DFT results

Calculations on In5Sn (R32) with PBE+rVV10L (remark: doubtful: it includes the strain energy of another functional's geometry) yield a formation energy per atom of 0.01 eV atom⁻¹.
Calculations on SrCd2Si2 (P-3m1) with DFT-r2SCAN yield a formation energy per atom of -0.04 eV atom⁻¹.
Calculations on lithium zinc phosphide (LiZnP) (F-43m) (ε_[111] = -1.5%, uniaxial) with PET-OMAD-S (machine-learned potential) yield an average lattice thermal conductivity at 300 K of 9.559 W/mK, a κph(300 K) perpendicular to the c axis of 9.473 W/mK, a phonon thermal conductivity along the c-axis at 300 K of 9.729 W/mK and a directionally averaged lattice thermal conductivity at 300 K without isotope scattering of 9.763 W/mK.
Calculations on CdZn2Se2Te (P3m1) with DFT-PBE yield a lowest zone-centre optic mode frequency (negative when imaginary) of 34.71 cm-1.
Calculations on chalcopyrite ZnGeAs2 (I-42d) with DFT-PBEsol yield a volume of 22.4 A^3/atom. As measured, it has a volume of 22.40 Å³/atom (diffraction).
With DFT-r2SCAN, we obtain for NbIr3 (Pm-3m) a bulk modulus B0 of 339 GPa.
Calculations on AuPdIn (F-43m) with DFT-PBE (remark: without LO-TO splitting) yield a highest-frequency Γ mode without LO–TO splitting of 150 cm-1.
With DFT-PBEsol, we obtain for CuAl (P2/m) a density of states within about 0.2 eV of the Fermi energy of 0.325 states/eV per atom.